Formula	Symmetry	Method	Remark	Result	measured
MnBa2SbO6	No. 139	DFT (r2SCAN)	-	site magnetic moment (max.) 3.28 μB; net magnetization 0.35 T; energy gain of the FM state over the most stable alternative spin configuration 14 meV per magnetic atom	-
FeTlCl4	No. 88	DFT (PBE)	-	site magnetic moment (max.) 3.62 μB; net magnetization 0.00 T; energy gain of the FM state over the most stable alternative spin configuration -7 meV per magnetic atom	-
Fe2O3H3Cl	No. 2	DFT (r2SCAN)	-	site magnetic moment (max.) 3.44 μB; net magnetization 0.00 T; energy gain of the FM state over the most stable alternative spin configuration -9 meV per magnetic atom	-
IrEuC2	No. 38	DFT (r2SCAN)	the magnetic order is undecided	site magnetic moment (max.) 6.59 μB; net magnetization 0.00 T; abs(P(E_F)) 0.0 %; energy gain of the FM state over the most stable alternative spin configuration -1 meV per magnetic atom	-
TlScLi	No. 194	DFT (r2SCAN)	-	site magnetic moment (max.) 0.06 μB; net magnetization 0.01 T; abs(P(E_F)) 52 %; energy gain of the FM state over the most stable alternative spin configuration 0.0 meV per magnetic atom	-
BiY2Sm2Sb	No. 107	DFT (r2SCAN)	4f moments left out	site magnetic moment (max.) 0.47 μB; net magnetization 0.18 T; abs(P(E_F)) 9 %; energy gain of the FM state over the most stable alternative spin configuration 5 meV per magnetic atom	-
MnNa3AsCl2	No. 129	DFT (PBE)	-	site magnetic moment (max.) 3.41 μB; net magnetization 0.00 T; energy gain of the FM state over the most stable alternative spin configuration -424 meV per magnetic atom	-
CsCuO3H3	No. 63	r²SCAN+rVV10	-	site magnetic moment (max.) 0.64 μB; net magnetization 0.00 T; energy gain of the FM state over the most stable alternative spin configuration -33 meV per magnetic atom	-
TlGd3C	No. 221	DFT (r2SCAN)	-	site magnetic moment (max.) 7.00 μB; net magnetization 0.00 T; abs(P(E_F)) 0.0 %; energy gain of the FM state over the most stable alternative spin configuration -16 meV per magnetic atom	-
Ti2CdSe4	No. 227	DFT (r2SCAN)	-	site magnetic moment (max.) 0.87 μB; abs(P(E_F)) 100 %	-
CaMnNi2P2	P-3m1	DFT (r2SCAN)	-	site magnetic moment (max.) 3.65 μB; net magnetization 0.51 T; abs(P(E_F)) 19 %; energy gain of the FM state over the most stable alternative spin configuration 8 meV per magnetic atom	-
Mn2F5	C2221	r²SCAN+U	the magnetic order is undecided	site magnetic moment (max.) 4.17 μB; net magnetization 0.00 T; energy gain of the FM state over the most stable alternative spin configuration 0.0 meV per magnetic atom	-
WCsCl5	No. 83	r²SCAN+U	-	site magnetic moment (max.) 1.26 μB; net magnetization 0.00 T; energy gain of the FM state over the most stable alternative spin configuration -35 meV per magnetic atom	-
Fe3P2O8	No. 14	r²SCAN+U	-	site magnetic moment (max.) 3.45 μB; net magnetization 0.00 T; energy gain of the FM state over the most stable alternative spin configuration -6 meV per magnetic atom	-
Mn2CoKO6	No. 8	r²SCAN+U	the magnetic order is undecided	site magnetic moment (max.) 2.66 μB; net magnetization 0.52 T; energy gain of the FM state over the most stable alternative spin configuration 0.0 meV per magnetic atom	-
LiScCl3	C2/c	DFT (r2SCAN)	-	site magnetic moment (max.) 0.59 μB; net magnetization 0.00 T; energy gain of the FM state over the most stable alternative spin configuration -4.2 meV per magnetic atom	-
FeCuS2	No. 216	DFT (r2SCAN)	-	site magnetic moment (max.) 3.34 μB; net magnetization 0.00 T; abs(P(E_F)) 0.0 %; energy gain of the FM state over the most stable alternative spin configuration -198 meV per magnetic atom	FeCuS2 (I-42d): ordered moment = 3.85 μB (for Fe)
FeO	No. 129	DFT (r2SCAN)	-	site magnetic moment (max.) 3.47 μB; net magnetization 0.00 T; abs(P(E_F)) 0.0 %; energy gain of the FM state over the most stable alternative spin configuration -20.8 meV per magnetic atom	FeO (Fm-3m): ordered moment = 4.03 μB (for Fe, for the composition Fe₀.₉₉O, at 8 K, by neutron diffraction, on a powder)
CrF3	Pm-3m	DFT (PBE)	-	site magnetic moment (max.) 2.32 μB; net magnetization 0.00 T; energy gain of the FM state over the most stable alternative spin configuration -107 meV per magnetic atom	CrF3 (rhombohedral VF3 type, R-3c): ordered moment = 3 μB (for Cr, neutron diffraction)
VMgLa2O6	No. 14	r²SCAN+U	-	site magnetic moment (max.) 0.78 μB; net magnetization 0.10 T; energy gain of the FM state over the most stable alternative spin configuration 2 meV per magnetic atom	-
α-IrV	No. 65	DFT (r2SCAN)	-	site magnetic moment (max.) 0.23 μB; net magnetization 0.00 T; abs(P(E_F)) 0.0 %; energy gain of the FM state over the most stable alternative spin configuration 0.0 meV per magnetic atom	-
MnSi2B2O8	No. 150	r²SCAN+U	-	site magnetic moment (max.) 4.40 μB; net magnetization 0.00 T; energy gain of the FM state over the most stable alternative spin configuration 0.0 meV per magnetic atom	-
OsNiNa2O6	No. 14	r²SCAN+U	-	site magnetic moment (max.) 1.68 μB; net magnetization 0.00 T; energy gain of the FM state over the most stable alternative spin configuration -33 meV per magnetic atom	-
Ni4MnO5	I4/m	r²SCAN+U	-	site magnetic moment (max.) 4.15 μB; net magnetization 0.00 T; energy gain of the FM state over the most stable alternative spin configuration -93 meV per magnetic atom	-
InCe3P	No. 221	DFT (PBE)	-	site magnetic moment (max.) 0.72 μB; net magnetization 0.19 T; abs(P(E_F)) 55 %; energy gain of the FM state over the most stable alternative spin configuration 22 meV per magnetic atom	-
Cu2SrO3	No. 65	DFT (r2SCAN)	-	site magnetic moment (max.) 0.52 μB	-
Ti4V3C2N5	I4/mmm	DFT (r2SCAN)	-	site magnetic moment (max.) 0.90 μB; net magnetization 0.00 T; abs(P(E_F)) 0.0 %	-
Ta2EuO6	No. 162	DFT (r2SCAN)	-	site magnetic moment (max.) 6.68 μB; net magnetization 0.64 T; energy gain of the FM state over the most stable alternative spin configuration 2 meV per magnetic atom	-
FeO2H	No. 29	r²SCAN+U	-	site magnetic moment (max.) 3.94 μB; net magnetization 0.00 T; energy gain of the FM state over the most stable alternative spin configuration -156 meV per magnetic atom	FeO2H (Pnma): ordered moment = 4.45 μB (powder, for Fe, neutron diffraction); FeO2H (goethite, Pnma): saturation magnetisation = 0.0025 T (weak parasitic ferromagnetism, approximate)
V3O2	No. 11	DFT (r2SCAN)	-	site magnetic moment (max.) 1.99 μB; net magnetization 0.00 T; abs(P(E_F)) 0.0 %; energy gain of the FM state over the most stable alternative spin configuration -210 meV per magnetic atom	-
ilmenite MnCoO3	-	PBE+U	-	site magnetic moment (max.) 2.79 μB; net magnetization 0.00 T; energy gain of the FM state over the most stable alternative spin configuration -23 meV per magnetic atom	saturation magnetisation = 0.161 T (ilmenite, 298 K)
NiMn2P	No. 129	r²SCAN+rVV10	-	site magnetic moment (max.) 3.41 μB; net magnetization 0.41 T; abs(P(E_F)) 5 %; energy gain of the FM state over the most stable alternative spin configuration -104 meV per magnetic atom	-